revPBE predicts that β-sodium borohydride (P4<sub>2</sub>/nmc, tetragonal) has a lattice parameter a of 4.488 Å and a cell parameter along the c axis of 6.019 Å. As measured, it has a = 4.354, c = 5.907 Å (tetragonal, 78 K, body-centred cell, X-ray diffraction).
revPBE gives half-Heusler NiSbY a lattice parameter a of 6.404 Å. Experimentally, NiSbY (F-43m) has a = 6.312 Å (diffraction).
PBE+D3 gives akimotoite (magnesium metasilicate) a lattice parameter a of 4.751 Å and a cell parameter along the c axis of 13.587 Å. When it is measured, a = 4.728, c = 13.559 Å (ilmenite type).
optB86b-vdW predicts that antifluorite lithium selenide has a lattice parameter a of 5.983 Å. When it is measured, a = 6.01 Å (cF12).
rev-vdW-DF2 predicts that hafnium tin carbide MAX phase has a lattice parameter a of 3.331 Å and a cell parameter along the c axis of 14.362 Å. Experiment gives it a = 3.321, c = 14.37 Å (211 MAX phase, hexagonal, powder, 300 K, energy-dispersive synchrotron XRD).
r2SCAN+rVV10 gives Ba5Nb4O15 (P-3m1) a lattice parameter a of 5.790 Å and a cell parameter along the c axis of 11.756 Å. As measured, it has a = 5.79, c = 11.75 Å (Ba5Ta4O15 type).
LAK predicts that Heusler CuRh<sub>2</sub>Sn (Fm-3m, cubic) has a lattice parameter a of 6.270 Å. Measurements on CuRh2Sn (Fm-3m) find a = 6.146 Å (Heusler).
r2SCAN0 gives Heusler Ru2TiSn (Fm-3m) a lattice parameter a of 6.203 Å.